compound  space group  case  theory  remark  result  experimental value
Y₂PCl₃  P4/mmm, No. 123  neutral native Cl interstitial (Clᵢ), 24-atom cell, from the pure elements  GGA-PBEsol  -  defect formation enthalpy ΔHf -0.39 eV  -
Pb₆S₅Se  P2/m, No. 10  neutral Se-on-S antisite (Se_S) (site 3 of 3), 24-atom cell, from the pure elements  optB86b-vdW  doubtful: it includes the strain energy of another functional's geometry  defect formation enthalpy ΔHf 0.20 eV  -
Ti₅ZrN₆  P3̄m1, No. 164  neutral N vacancy (V_N) (site 1 of 3), 48-atom cell  GGA-PBEsol  -  N(E) within ~0.4 eV of EF 0.394 states/eV per atom  -
ordered AlP₀.₆As₀.₄  I4̄m2, No. 119  -  r²SCAN  -  unit cell dimension a 3.932 Å; length of lattice vector c 27.76 Å  -
(110) AlCuTi₂ surface  Pmmm, No. 47  9.2 Å film  GGA-PBEsol  -  work function φ 4.38 eV  -
Si₂CGe  P3m1, No. 156  -  r²SCAN  -  unit cell dimension a 3.473 Å; length of lattice vector c 11.69 Å  -
Zn₂BeS₂Te  Imm2, No. 44  neutral Te-on-S antisite (Te_S) (next to 4 Zn), 30-atom cell  r²SCAN  -  calculated maximum gap around the Fermi energy 1.907 eV; calculated energy gap between occupied and unoccupied states 1.907 eV  -
Cu3Bi2  P-3m1  sheet, 3 layers  PBEsol+D3  doubtful  N(E) within ~0.2 eV of EF 0.409 states/eV per atom  -
(001) orthorhombic chromium monoboride surface  -  11.6 Å film  GGA-PBEsol  -  γ_surf 4.33 J/m^2  -
Ga4AsSb3  Amm2  neutral As vacancy, 32-atom cell  GGA-PBE  -  calculated energy gap between occupied and unoccupied states 0.000 eV  -
(101̄0) α-gallium nitride surface  -  5.6 Å film  revPBE  -  electron affinity 3.52 eV  electron affinity 4.06 eV ((10-10) face, scanning tunnelling spectroscopy in vacuum)
Si3Ge2Sn  P3m1  -  PET-OMAD-S (machine-learned potential)  -  Hill shear modulus 36.18 GPa; VRH Young's modulus 92.15 GPa; C11 121.8 GPa; C12 42.64 GPa; C13 37.26 GPa; C33 132.7 GPa  -
(100) Al₃PAs₂ surface  I4̄m2, No. 119  7.9 Å film  GGA-PBEsol  -  ionization energy 5.47 eV  -
MgCdSSe  P3m1  (11-20) surface, 6.3 Å film  r²SCAN  -  ionization energy 6.40 eV  -
calcium digermanide  P3̄m1, No. 164  -  GGA-PBE  -  unit cell dimension a 4.061 Å; length of lattice vector c 4.987 Å; D_calc 4.321 g/cc; average nearest-neighbor distance 2.733 Å; mean separation ⟨d⟩ between germanium and its 3 closest neighbors 2.570 Å  -
(100) GaIn₂N₃ surface  Cmc2₁, No. 36  15.6 Å film  GGA-PBE  -  γ_surf 1.38 J/m^2  -
CaFCl  P3m1  sheet, 1 layer  rVV10  doubtful  ionization energy 6.21 eV  -
Co₄CrTi  F4̄3m, No. 216  Ta-for-Ti substitution (Ta_Ti), 1 in 4  GGA-PBE  -  unit cell dimension a 6.621 Å; mean dopant–neighbour distance over the 16 closest atoms 2.781 Å; volume change per atom 0.224 %  -
AlGaAsN  Cm, No. 8  -  GGA-PBEsol  -  mean separation ⟨d⟩ between nitrogen and its 4 closest neighbors 1.969 Å; mean separation ⟨d⟩ between arsenic and its 4 closest neighbors 2.427 Å  -
MoTaSe₄  Cm, No. 8  -  r2SCAN+rVV10  -  unit cell dimension a 12.95 Å; b lattice parameter 3.388 Å; length of lattice vector c 5.880 Å  -
NiCuSeS  P3m1, No. 156  -  GGA-PBEsol  -  volume 16.6 A^3/atom  -
ordered Si₀.₅Ge₂.₅N₄  Pm, No. 6  O-for-N substitution (O_N) (site 4 of 8), 1 in 16  GGA-PBEsol  -  unit cell dimension a 8.036 Å; b lattice parameter 3.084 Å; length of lattice vector c 8.053 Å; mean dopant–neighbour distance over the 3 closest atoms 1.913 Å; volume change per atom 1.531 %  -
(100) HfSiS surface  P4/nmm, No. 129  8.8 Å film  r²SCAN  -  work function φ 4.65 eV  -
M'-YTaO4  P2/c  (010) surface, 11.1 Å film  LDA  -  calculated Eg 4.00 eV  YTaO4 (P2/c): optical gap 5.1 eV (at an unstated temperature, from absorption and luminescence, on a powder)